Simulation summary

We ran GGA-PBE on B1 strontium monosulfide and found that its Hill shear modulus is 32.81 GPa, its modulus of elasticity (Hill average) is 80.12 GPa, its second-order elastic constant C11 is 106.8 GPa, its second-order elastic constant C12 is 18.38 GPa and its second-order elastic constant C44 is 26.83 GPa.
When the lanthanum manganese aluminum oxide La3MnAl2O9 (P4/mmm) is calculated with GGA-PBE, the max. atomic spin moment ms is 3.390 Bohr magnetons.
When the beryllium cadmium zinc selenide BeCdZnSe3 (P3m1) is calculated with HSE06@PBE, the calculated VBM–CBM gap is 2.09 eV.
We ran GGA-PBE on In3PAsSb (Imm2) and found that its heat of formation is -0.17 eV atom⁻¹.
When ordered Sn0.5Si0.5O2 (P21) (+0.5% biaxial strain parallel to (010)) is calculated with SevenNet-l3i5+D3(BJ) (machine-learned potential), the V/N is 14.4 A^3/atom.
When Cu2Co3MoO8 (R-3m) is calculated with PBE+U, the max. atomic spin moment ms is 2.560 Bohr magnetons.
We ran SCAN on ordered FeSe0.5Te0.5 (P-3m1) (remark: doubtful: it includes the strain energy of another functional's geometry) and found that its heat of formation is -0.03 eV atom⁻¹.
When ordered PtGa1.75Al0.25 (Amm2) is calculated with GGA-PBEsol, the V/N is 17.3 A^3/atom.
When the niobium platinum selenide NbPt2Se6 (C2/m) (lattice fixed to that of NbPt2S6) is calculated with vdW-DF-cx, the density of states N(E) averaged over approximately EF ± 0.2 eV is 0.453 states/eV per atom.
We ran GGA-PBE on nickel (Fm-3m) and found that its density of states N(E) averaged over approximately EF ± 0.2 eV is 1.597 states/eV per atom, its mean Fermi speed is 2.933 10⁵ m/s, its DOS spin polarization near EF is -78.76 % and its max. atomic spin moment ms is 0.661 Bohr magnetons. Measurements on Ni (Fm-3m) find an ordered moment of 0.6 μB (for Ni, reduced to saturation at 0 K).
We ran GGA-PBE on the Rb-Au compound RbAu5 (P6/mmm) (lattice fixed to that of KAu5) and found that its calculated VBM–CBM gap is 0.00 eV.
When the Ta-W compound TaW5 (Cmmm) is calculated with GGA-PBE, the V/N is 16.4 A^3/atom.
When MnCdCu4Si2Se8 (Pm) is calculated with mBJ, the net magnetic moment μ is 0.31 Bohr magnetons per atom.
When cubic cadmium(II) telluride (ε_[111] = -1%, uniaxial) is calculated with B3LYP, the calculated min. direct gap is 1.872 eV. Experiment gives unstrained CdTe (cubic, F-43m) a band gap of 1.44 eV (direct).
When the titanium molybdenum nitride TiMo3N4 (C2/m) is calculated with PET-OMAD-S (machine-learned potential) (remark: without LO-TO splitting), the highest phonon wavenumber at q = 0 (without LO–TO splitting) is 605 cm⁻¹.
We ran PET-OMat-S (machine-learned potential) on a two-dimensional crystal of manganese thiophosphate (both in-plane lattice constants changed by +1.5%) and found that its energy relative to the unstrained structure is 3.578 meV/atom and its mean normal membrane stress (tension positive) is 1.150 N/m.